{"compound": "monoclinic CuF2", "space_group": "P21/c", "method": "RPBE", "formation energy per atom [eV/atom]": -1.46, "observed": "formation enthalpy = -531 kJ/mol, or -1.83 eV/atom (298 K)"}
{"compound": "monoclinic CuMnO2", "method": "r2SCAN+D3", "C33 [GPa]": 411, "C44 [GPa]": 28.9, "C66 [GPa]": 44.4}
{"compound": "Na2ZnGe2Se6", "space_group": "I4/mcm", "system": "structure from r2SCAN with the rVV10 vdW correction", "method": "HSE06 with spin-orbit coupling", "calculated band gap [eV]": 2.20, "observed": "Na2ZnGe2Se6 (tetragonal): band gap = 2.36 eV"}
{"compound": "Tl3AsS4 fangite", "method": "r2SCAN0", "atomic volume [A^3/atom]": 28.7, "observed": "volume = 27.39 Å³/atom (diffraction)"}
{"compound": "rock-salt RbBr", "space_group": "Fm-3m", "method": "r2SCAN+D4", "C33 [GPa]": 36.4, "C44 [GPa]": 3.9, "C66 [GPa]": 3.9, "observed": "C44 = 4.085 GPa (4.2 K)"}
{"compound": "K2CuIn3Se6", "space_group": "C2/c", "method": "HSE06+D3", "remark": "it relaxed far from the starting structure", "calculated band gap [eV]": 1.98}
{"compound": "AlB2-type YB2", "method": "B3LYP", "lattice parameter a [Å]": 3.306, "length of lattice vector c [Å]": 3.884, "observed": "a = 3.298 Å (AlB2 type)"}
{"compound": "cubic EuTiO3", "method": "AM05", "atomic volume [A^3/atom]": 11.7, "observed": "volume = 11.91 Å³/atom (diffraction)"}
{"compound": "scheelite-type NaIO4", "method": "r2SCAN+rVV10", "formation energy per atom [eV/atom]": -0.75, "observed": "formation enthalpy = -429.28 kJ/mol (298 K)"}
{"compound": "Eu3Sb4S9", "space_group": "Pnma", "method": "revPBE", "remark": "it relaxed far from the starting structure", "lattice parameter a [Å]": 16.754, "b-axis lattice constant [Å]": 4.069, "length of lattice vector c [Å]": 24.864, "observed": "a = 16.495, b = 4.031, c = 23.843 Å (diffraction, on the paper's own axes)"}
{"compound": "Cu3Au-type PtCu3", "method": "vdW-DF2", "lattice parameter a [Å]": 3.857, "observed": "a = 3.68 Å (cP4)"}
{"compound": "brucite Mg(OH)2", "space_group": "P-3m1", "method": "LAK, Reuss's bound, as under hydrostatic pressure", "bulk elastic modulus [GPa]": 50, "observed": "bulk modulus = 39.6 GPa (brucite)"}
{"compound": "TlAgSe2", "space_group": "P-31m", "method": "AM05", "formation energy per atom [eV/atom]": 0.09}
{"compound": "YAu2", "space_group": "I4/mmm", "method": "r2SCAN+rVV10", "formation energy per atom [eV/atom]": -0.91, "observed": "formation enthalpy = -253.8 kJ/mol (high-temperature direct synthesis calorimetry)"}
{"compound": "Ba8Sn4S15", "space_group": "Pca21", "method": "r2SCAN+D3", "calculated smallest direct gap [eV]": 2.38, "observed": "band gap = 2.31 eV (orthorhombic)"}
{"compound": "BiVO2(SeO3)2", "space_group": "P21/c", "method": "r2SCAN+rVV10", "atomic volume [A^3/atom]": 13.5, "observed": "volume = 13.71 Å³/atom (293 K, diffraction)"}
{"compound": "orthorhombic bixbyite Mn2O3", "method": "AM05", "spin contribution to the Mn magnetic moment [Bohr magnetons]": 3.20, "observed": "ordered moment = 3.3 μB (for Mn, 2 K, neutron powder diffraction)"}
{"compound": "orthorhombic GeS2", "space_group": "Fdd2", "method": "r2SCAN-L", "formation energy per atom [eV/atom]": -0.38, "observed": "GeS2 (P21/c): formation enthalpy = -125 kJ/mol, or -0.431 eV per atom (at 298 K, by fluorine bomb calorimetry)"}
{"compound": "zinc-blende AlP", "space_group": "F-43m", "method": "BLYP", "polycrystalline shear modulus G [GPa]": 49.8, "isotropic Young's modulus [GPa]": 122, "orientation-averaged Poisson's ratio": 0.229, "C11 [GPa]": 122, "C12 [GPa]": 51.8, "C13 [GPa]": 51.8}
{"compound": "KSb5S8", "space_group": "Pc", "method": "HSE06", "formation energy per atom [eV/atom]": -0.42}
{"compound": "cubic Laves phase ZrZn2", "method": "HSEsol", "lattice parameter a [Å]": 7.322, "observed": "a = 7.41 Å (cubic)"}
{"compound": "Cs2AgInCl6 double perovskite", "space_group": "Fm-3m", "method": "HSE06", "lattice parameter a [Å]": 10.606, "observed": "a = 10.47 Å (cubic double perovskite (elpasolite), 300 K, powder XRD)"}
{"compound": "inverse spinel CoFe2O4", "space_group": "Imma", "method": "RPBE", "polycrystalline shear modulus G [GPa]": 55.2, "isotropic Young's modulus [GPa]": 148, "orientation-averaged Poisson's ratio": 0.344, "observed": "CoFe2O4 (Fd-3m): Poisson's ratio = 0.307 (polycrystal, 95% dense, ultrasonic longitudinal and transverse speeds)"}
{"compound": "Ba2B10O17", "space_group": "P-1", "system": "with r2SCAN cell and atomic positions", "method": "r2SCANh", "calculated smallest direct gap [eV]": 7.45}
{"compound": "1T-VSe2", "space_group": "P-3m1", "method": "rev-vdW-DF2", "polycrystalline shear modulus G [GPa]": 28.5, "isotropic Young's modulus [GPa]": 69.5, "orientation-averaged Poisson's ratio": 0.219, "C11 [GPa]": 129, "C12 [GPa]": 21.5, "C13 [GPa]": 19.5}
{"compound": "stannite Cu2ZnSnSe4", "method": "BLYP", "lattice parameter a [Å]": 5.895, "length of lattice vector c [Å]": 11.777, "observed": "a = 5.684, c = 11.353 Å (stannite, XRD)"}
{"compound": "LuFe2O4", "space_group": "R-3m", "method": "HSE06+D3", "remark": "D3 may have made this false", "calculated band gap [eV]": 1.62, "observed": "optical gap = 0.5 eV (roughly, the onset of charge transfer from Fe²⁺ to Fe³⁺, at an unstated temperature, from optical transmittance, on a single crystal)"}
{"compound": "Rb3Ti3O(PO4)3(P2O7)", "space_group": "Pca21", "method": "r2SCANh", "formation energy per atom [eV/atom]": -2.79}
{"compound": "TiMn2 Laves phase", "method": "vdW-DF3-opt2", "formation energy per atom [eV/atom]": -0.32, "observed": "formation enthalpy = -87 kJ/mol (give or take 0.023, at 298 K, by drop calorimetry)"}
{"compound": "KInSe2", "space_group": "C2/c", "method": "BEEF-vdW", "lattice parameter a [Å]": 11.746, "b-axis lattice constant [Å]": 11.742, "length of lattice vector c [Å]": 16.048, "∠(a, c) [deg]": 100.48}
{"compound": "α-Al2O3", "method": "revPBE+D3", "polycrystalline shear modulus G [GPa]": 155, "isotropic Young's modulus [GPa]": 381, "orientation-averaged Poisson's ratio": 0.233, "C11 [GPa]": 464, "C12 [GPa]": 151, "C13 [GPa]": 112, "observed": "shear modulus = 152 GPa (corundum, ceramic, 99.5% purity), Young's modulus = 370 GPa (ceramic, sintered), Poisson's ratio = 0.23 (α), C11 = 497.35 GPa (trigonal, single crystal, 300 K), C12 = 160 GPa (sapphire, 293 K), C13 = 111 GPa (trigonal, single crystal, 298 K, adiabatic)"}
{"compound": "Ba4B11O20F", "space_group": "Cmc21", "method": "BLYP", "calculated smallest direct gap [eV]": 4.84}